Simulation summary

## Zn6S4SeTe in P3m1, trigonal
HSEsol results
theoretical energy gap: 1.12 eV

## barium strontium bismuth oxide Ba3SrBi2O9 in P-3m1, trigonal
GGA-PBEsol results
theoretical energy gap: 0.25 eV

## W2MoS5Se in Cm, monoclinic, uniaxially strained by +1% along [010]
GFN1-xTB (tight binding) results
theoretical energy gap: 1.86 eV

## RhPtO4 in Pmmm, +2.4% biaxial strain in the (001) plane
GGA-PBE results
theoretical energy gap: 0.00 eV

## lithium gallium sulfide LiGaS2 in Pmmm, orthorhombic
GGA-PBEsol results
theoretical energy gap: 0.00 eV
experiment: LiGaS2 (orthorhombic Pna21): band gap 4.15 eV (single crystal, optical absorption)

## hafnium silver germanide HfAgGe in P-62m, hexagonal, at 2 GPa
GGA-PBE results
theoretical energy gap: 0.00 eV

## hafnium niobium nitride HfNb2N3 in P-3m1, trigonal, at 7.5 GPa
LAK results
theoretical energy gap: 0.00 eV

## In2Ga2NSb3 in R3m, rhombohedral
r²SCAN results
theoretical energy gap: 0.00 eV